DFT results

- SnGe (R-3m), (0001) biaxial strain, ε = +2%: DFT-r2SCAN density of states within about 0.2 eV of the Fermi level 0.149 states/eV per atom, energy relative to the unstrained cell 6.705 meV/atom, mean in-plane stress, positive in tension 1.923 GPa
- WMoGe2Si2 (Cm): BLYP density of states within about 0.4 eV of the Fermi level 0.206 states/eV per atom
- VMo3N4 (P-3m1), +1% biaxial strain in the (0001) plane: DFT-PBEsol density of states within about 0.2 eV of the Fermi level 0.427 states/eV per atom, energy relative to the unstrained cell 3.954 meV/atom, mean in-plane stress, positive in tension 6.853 GPa
- W3ReS7Te (P3m1): DFT-PBEsol density of states within about 0.4 eV of the Fermi level 0.162 states/eV per atom
- Na4Br3Cl (Pm-3m), using the Ag4Br3Cl cell parameters: DFT-PBE electron effective mass 0.33 m_e
- fluorite-type PtGa2: DFT-PBEsol volume 17.4 Å³/atom [measured: volume 17.21 Å³/atom (diffraction)]
- Sn2Si4C5Ge (P3m1), +3% biaxial strain in the (0001) plane: DFT-PBE volume 14.7 Å³/atom
- Fe3Co2Ni (P-3m1), using the Fe3Co2Pd cell parameters: optB86b-vdW magnetic moment 2.08 μB/atom